Calculated properties

In the lab, NiMoO4 (C2/m) shows an ordered moment of 1.45 μB (for Ni, 1.5 K, neutron powder diffraction). Calculations on wolframite-type NiMoO4 (spins parallel) with DFT (LDA) yield a largest atomic spin magnetic moment of 1.076 μ_B.
Calculations on IrPt4Ag3 (space group No. 156) (+1.5% biaxial strain in the (0001) plane) with DFT-PBEsol (remark: doubtful) yield a largest atomic spin magnetic moment of 0.140 μ_B.
With DFT-r2SCAN, we obtain for MoBr4 (space group C2/m) (+1.6% uniaxial strain along [001]) a largest atomic spin magnetic moment of 0.831 μ_B.
Calculations on cubic perovskite TlNiF3 (+2% biaxial strain in the (110) plane, other dimensions held) with r²SCAN+rVV10 (remark: doubtful: the result may have an error that comes from the set-up or the analysis) yield a largest atomic spin magnetic moment of 1.749 μ_B.
Calculations on Pd9NiAg2 (space group No. 123) (-3% biaxial strain in the (001) plane) with WC (remark: doubtful: the k-mesh, or the interpolation on it, may be too coarse) yield a largest atomic spin magnetic moment of 0.771 μ_B.
With rev-vdW-DF2, we obtain for MnMoIr6 (space group No. 187) (spins up-up-down) a largest atomic spin magnetic moment of 2.615 μ_B and a ΔE vs. the calculation with initially parallel spins of 66.69 meV per Mn atom.
With r²SCAN+rVV10, we obtain for C8H28F6N2O4V2 (space group No. 2) (at 1 GPa) a largest atomic spin magnetic moment of 1.034 μ_B.
With DFT-r2SCAN, we obtain for NpCl3 (space group P63/m) a largest atomic spin magnetic moment of 3.961 μ_B and an optical transition energy (median) of 8.608 eV.